We ran LDA on ScCu₂InO₄ in #164 and found that its single-crystal elastic constant C33 is 401.4 GPa, its single-crystal elastic constant C44 is 18.48 GPa, its ν_H is 0.372, its longitudinal wave velocity of the polycrystalline aggregate is 6.090 km s⁻¹, its shear sound speed (polycrystalline) is 2.749 km s⁻¹ and its Debye temperature (elastic) is 395.1 K.

We ran GGA-PBE on CsTlClI in #99 and found that its single-crystal elastic constant C33 is 13.90 GPa and its single-crystal elastic constant C44 is 1.36 GPa.

When HfWN₂ in #187 is calculated with GGA-PBE, the single-crystal elastic constant C33 is 605.4 GPa, the single-crystal elastic constant C44 is 183.5 GPa and the ν_H is 0.231.

When Sc₂Ge₂Se₃S₂ in #164 is calculated with rVV10, the single-crystal elastic constant C33 is 63.93 GPa, the single-crystal elastic constant C44 is 15.94 GPa and the highest Γ-point phonon frequency of the simulation cell is 286.7 cm-1.

We ran GGA-PBEsol on MgAu2PbSn2 in R3m and found that its single-crystal elastic constant C33 is 81.86 GPa and its single-crystal elastic constant C44 is 21.93 GPa.

When Ga₃NPAs in #156 is calculated with GGA-PBE, the single-crystal elastic constant C33 is 180.9 GPa and the single-crystal elastic constant C44 is 42.46 GPa.

We ran GGA-PBEsol on Si₃As₃N in #176 and found that its single-crystal elastic constant C33 is 114.6 GPa, its single-crystal elastic constant C44 is 35.45 GPa, its ν_H is 0.304, its longitudinal wave velocity of the polycrystalline aggregate is 5.488 km s⁻¹, its shear sound speed (polycrystalline) is 2.910 km s⁻¹ and its Debye temperature (elastic) is 356.0 K.

Measurements on YB2C2 (P4/mbm) find a Debye temperature of 680 K (polycrystal, calorimetric, T^3 term of the heat capacity). When YB2C2 in P4/mbm is calculated with r²SCAN, the single-crystal elastic constant C33 is 230.0 GPa, the single-crystal elastic constant C44 is 91.68 GPa, the ν_H is 0.212, the longitudinal wave velocity of the polycrystalline aggregate is 9.041 km s⁻¹, the shear sound speed (polycrystalline) is 5.463 km s⁻¹ and the Debye temperature (elastic) is 828.9 K.

When HgGaAlO₄ in #160 is calculated with GGA-PBEsol, the single-crystal elastic constant C33 is 272.0 GPa and the single-crystal elastic constant C44 is 31.23 GPa.

We ran GGA-PBE on Li2PdH4 in I4/mmm and found that its single-crystal elastic constant C33 is 66.82 GPa, its single-crystal elastic constant C44 is 2.97 GPa and its ν_H is 0.336.

We ran GGA-PBEsol on MnNbC2 in P63/mmc and found that its single-crystal elastic constant C33 is 729.1 GPa, its single-crystal elastic constant C44 is 239.2 GPa, its ν_H is 0.277, its longitudinal wave velocity of the polycrystalline aggregate is 8.567 km s⁻¹, its shear sound speed (polycrystalline) is 4.759 km s⁻¹ and its Debye temperature (elastic) is 746.0 K.

When In₂AlGaO₆ in #146 is calculated with r²SCAN, the single-crystal elastic constant C33 is 263.1 GPa, the single-crystal elastic constant C44 is 82.57 GPa, the ν_H is 0.288, the longitudinal wave velocity of the polycrystalline aggregate is 6.880 km s⁻¹, the shear sound speed (polycrystalline) is 3.754 km s⁻¹ and the Debye temperature (elastic) is 567.6 K.

When InGa₂Al₂As₅ in #160 is calculated with GGA-PBEsol, the single-crystal elastic constant C33 is 134.2 GPa and the single-crystal elastic constant C44 is 32.71 GPa.

When ScInN₂ in #123 is calculated with GGA-PBEsol, the single-crystal elastic constant C33 is 314.4 GPa, the single-crystal elastic constant C44 is 130.0 GPa, the ν_H is 0.242, the longitudinal wave velocity of the polycrystalline aggregate is 7.402 km s⁻¹, the shear sound speed (polycrystalline) is 4.320 km s⁻¹ and the Debye temperature (elastic) is 625.2 K.

We ran GGA-PBEsol on CsRbSnF₆ in #156 and found that its single-crystal elastic constant C33 is 31.58 GPa, its single-crystal elastic constant C44 is 9.91 GPa, its ν_H is 0.301, its longitudinal wave velocity of the polycrystalline aggregate is 2.856 km s⁻¹, its shear sound speed (polycrystalline) is 1.524 km s⁻¹ and its Debye temperature (elastic) is 193.0 K.

When ZrTaNb₂N₄ in #156 is calculated with GGA-PBEsol, the single-crystal elastic constant C33 is 651.6 GPa and the single-crystal elastic constant C44 is 181.7 GPa.